When tetragonal AuCu2AsTe4 (P-42m, No. 111) is calculated with PET-MAD-S 1.6 (machine-learned potential), the arithmetic mean of the Voigt and Reuss shear moduli is 11.04 GPa, the VRH-averaged elastic modulus E is 30.97 GPa, the elastic constant C11 is 65.60 GPa, the elastic constant C12 is 48.40 GPa, the elastic constant C13 is 46.35 GPa and the elastic constant C33 is 63.43 GPa. We ran PET-OMAD-S (machine-learned potential) on 2H-gold and found that its arithmetic mean of the Voigt and Reuss shear moduli is 26.12 GPa, its VRH-averaged elastic modulus E is 74.34 GPa and its energy relative to the face-centred cubic (fcc) structure is 5.08 meV atom⁻¹. Experimentally, Au (Fm-3m) has a shear modulus of 27 GPa and a Young's modulus of 78 GPa (293 K). When cubic ordered HgTe0.25Se0.75 (P-43m, No. 215) is calculated with r2SCAN, the arithmetic mean of the Voigt and Reuss shear moduli is 13.11 GPa, the VRH-averaged elastic modulus E is 35.97 GPa, the elastic constant C11 is 56.42 GPa, the elastic constant C12 is 42.18 GPa, the elastic constant C44 is 19.69 GPa and the polycrystalline Poisson's ratio ν (Hill average) is 0.372. We ran PBE on zinc-blende GaSb (F-43m) (at 4 GPa) and found that its arithmetic mean of the Voigt and Reuss shear moduli is 31.65 GPa, its VRH-averaged elastic modulus E is 81.44 GPa, its elastic constant C11 is 92.37 GPa, its elastic constant C12 is 49.25 GPa and its elastic constant C44 is 40.94 GPa. When GaSb (F-43m) at ambient pressure is measured, the shear modulus is 34.2 GPa (isotropic average of measured elastic constants) and the C11 is 88.39 GPa (298 K, ultrasonic wave velocities). When GaSb (cubic, F-43m) at ambient pressure is measured, the C12 is 40.4 GPa (298 K) and the C44 is 43.22 GPa. When GaSb (sphalerite, F-43m) at ambient pressure is measured, the Young's modulus is 76 GPa. When O3-lithium cobaltate is calculated with MACE-MPA-0+D3(BJ) (machine-learned potential), the arithmetic mean of the Voigt and Reuss shear moduli is 70.76 GPa, the VRH-averaged elastic modulus E is 187.0 GPa, the elastic constant C11 is 332.4 GPa, the elastic constant C12 is 139.3 GPa, the elastic constant C13 is 94.55 GPa and the elastic constant C33 is 267.3 GPa. Experiment gives it a shear modulus of 80 GPa (pulse-echo ultrasound) and a Young's modulus of 198 GPa (pulse-echo ultrasound). When cubic Sc3AlGe (Pm-3m, No. 221) is calculated with PBE, the arithmetic mean of the Voigt and Reuss shear moduli is 38.11 GPa, the VRH-averaged elastic modulus E is 94.55 GPa, the elastic constant C11 is 168.7 GPa, the elastic constant C12 is 6.68 GPa, the elastic constant C44 is 21.76 GPa and the polycrystalline Poisson's ratio ν (Hill average) is 0.240. We ran GFN1-xTB (tight binding) on GeSi7 (P-4m2) and found that its arithmetic mean of the Voigt and Reuss shear moduli is 44.68 GPa, its VRH-averaged elastic modulus E is 113.7 GPa, its elastic constant C11 is 149.8 GPa, its elastic constant C12 is 38.65 GPa and its elastic constant C13 is 61.43 GPa. We ran PBEsol on CsCl-type ruthenium monosilicide (Pm-3m, No. 221) and found that its arithmetic mean of the Voigt and Reuss shear moduli is 119.3 GPa, its VRH-averaged elastic modulus E is 313.4 GPa, its elastic constant C11 is 540.3 GPa, its elastic constant C12 is 149.0 GPa, its elastic constant C44 is 84.71 GPa and its polycrystalline Poisson's ratio ν (Hill average) is 0.313. We ran MACE-MPA-0+D3(BJ) (machine-learned potential) on beta-indium(II) selenide and found that its arithmetic mean of the Voigt and Reuss shear moduli is 14.24 GPa, its VRH-averaged elastic modulus E is 36.85 GPa, its elastic constant C11 is 66.49 GPa, its elastic constant C12 is 26.20 GPa, its elastic constant C13 is 11.87 GPa and its elastic constant C33 is 45.28 GPa. When hexagonal disodium selenide (Na2Se) (P63/mmc, No. 194) (at 0.5 GPa) is calculated with MACE-MPA-0+D3(BJ) (machine-learned potential), the arithmetic mean of the Voigt and Reuss shear moduli is 15.68 GPa, the VRH-averaged elastic modulus E is 40.89 GPa, the elastic constant C11 is 66.99 GPa, the elastic constant C12 is 46.54 GPa, the elastic constant C13 is 18.95 GPa and the elastic constant C33 is 37.86 GPa. When cubic potassium trichlorocadmate (KCdCl3) (Pm-3m, No. 221) is calculated with PBE, the arithmetic mean of the Voigt and Reuss shear moduli is 12.64 GPa, the VRH-averaged elastic modulus E is 33.41 GPa, the elastic constant C11 is 56.11 GPa, the elastic constant C12 is 18.78 GPa and the elastic constant C44 is 9.69 GPa. When trigonal Cd2HgZnSe4 (P3m1, No. 156) is calculated with PBE, the arithmetic mean of the Voigt and Reuss shear moduli is 15.56 GPa, the VRH-averaged elastic modulus E is 41.96 GPa, the elastic constant C11 is 65.72 GPa, the elastic constant C12 is 36.86 GPa, the elastic constant C13 is 31.59 GPa and the elastic constant C33 is 83.42 GPa.